First-principles data

- zirconium ditelluride (P3̄m1), neutral Te self-interstitial (Teᵢ), 27-atom host supercell: DFT-PBE DOS near EF (about ±0.4 eV) 0.466 states/eV per atom
- Ta2O5 (Pmmn), (010) surface, 13.0 Å film: DFT-PBEsol E_vac − E_VBM 5.64 eV
- HfSSe, neutral vacant Hf site (VHf) (next to 4 S and 2 Se) in a sheet, 36-atom host supercell: DFT-HSE06 calculated max. energy gap near EF 1.121 eV, calculated energy of the lowest unoccupied state relative to the highest occupied state 0.000 eV, maximum local spin moment 0.448 Bohr magnetons
- Au₂Pb (I4₁/amd), neutral vacant Pb site (VPb), 24-atom supercell at -0.8% (001) epitaxial strain: DFT-PBEsol average outward displacement of the defect's nearest neighbors -0.066 Å, maximum host-atom displacement Δr_max 0.380 Å
- SiO2 (P1), Ga substituting for Si (site 2 of 4), 1 in 8: DFT-PBE (remark: doubtful: it includes the strain energy of another functional's geometry) energy of substitution 5.15 eV
- PbSnSe₂Te (R3m), two-dimensional crystal, 1L nanosheet: rVV10 energy of cleavage 0.52 J/m^2
- natrite (sodium carbonate), substitutional B on the C site (BC), dopant: B, 25%: HSEsol calculated max. energy gap near EF 4.250 eV, calculated energy of the lowest unoccupied state relative to the highest occupied state 1.280 eV, total spin moment per cell 1 Bohr magnetons, maximum local spin moment 0.259 Bohr magnetons
- potassium triselenide (Cmc2₁): DFT-PBEsol (remark: doubtful) one-third of the trace of the high-frequency dielectric tensor 8.418, n∞ (orientational average) 2.901
- Zr₄GaAl₃ (Pmmm): MACE-MPA-0 (machine-learned potential) bulk modulus B 108 GPa
- Mg₃Zn₂O₅ (I4/mmm), (110) face, 6.4 Å thick: DFT-r2SCAN E_vac − E_VBM 5.24 eV
- BaSrTi2O6 (Amm2): DFT-r2SCAN cell volume per atom 12.5 Å³ per atom
- K₂PbSiTe₄ (C2/m), (010) face, 8.4 Å thick: DFT-PBE conduction band minimum below the vacuum level 3.22 eV
- zinc oxide, (101̄0) face, 14.2 Å thick: PBE+D3 E_vac − E_VBM 5.82 eV [observed: ionisation energy 7.82 eV ((10-10) face)]
- iron(II) iodide, substitutional Ga on the Fe site (GaFe) in a sheet, 14.3% Ga-doped, at an in-plane biaxial strain of +0.5%: DFT-PBE (remark: not the ground state) spin polarisation near the Fermi level -88.39 %, total spin moment per cell 23 Bohr magnetons, maximum local spin moment 3.339 Bohr magnetons
- GeSi₂O₆ (C2), substitutional H on the O site (HO) (site 2 of 3), dopant: H, 16.7%: DFT-PBE total spin moment per cell 1 Bohr magnetons, maximum local spin moment 0.330 Bohr magnetons
- trigonal GST-147, neutral vacant Te site (VTe) (site 3 of 4), 36-atom host supercell, chemical potentials taken from the elemental phases: MACE-MPA-0 (machine-learned potential) defect formation energy 1.08 eV
- AlBNP (P3m1), neutral vacant N site (VN), 36-atom host supercell: PBE+D3 (remark: doubtful) calculated max. energy gap near EF 0.870 eV
- HfVN₂ (P3m1), neutral N self-interstitial (Nᵢ), biaxially strained by +2.4% in the (0001) plane, supercell of 36 atoms, pure-element chemical potentials: DFT-PBEsol defect formation energy 2.41 eV
- WMoSe₃S, two-dimensional crystal: DFT (LDA) (remark: doubtful) E_vac − E_VBM 5.31 eV
- Al₄AsP₃ (P4̄3m): HSE06@PBE calculated energy band gap 1.98 eV
- HfTiCu₂Ge₂ (I4mm): PET-OMat-S (machine-learned potential) frequency of the lowest Γ-point optical mode (negative values denote imaginary frequencies) 94.27 1/cm
- Ge₄Si (C2/m), (001) face, film thickness: 5.5 Å, termination: H: DFT (LDA) E_vac − E_VBM 5.27 eV
- YScN2 (P4/nmm): DFT-PBE (remark: without LO-TO splitting) maximum zone-center phonon frequency (no LO-TO splitting) 598 1/cm
- InAlAsP (P3m1), neutral P self-interstitial (Pᵢ), 36-atom host supercell: DFT-r2SCAN maximum host-atom displacement Δr_max 1.353 Å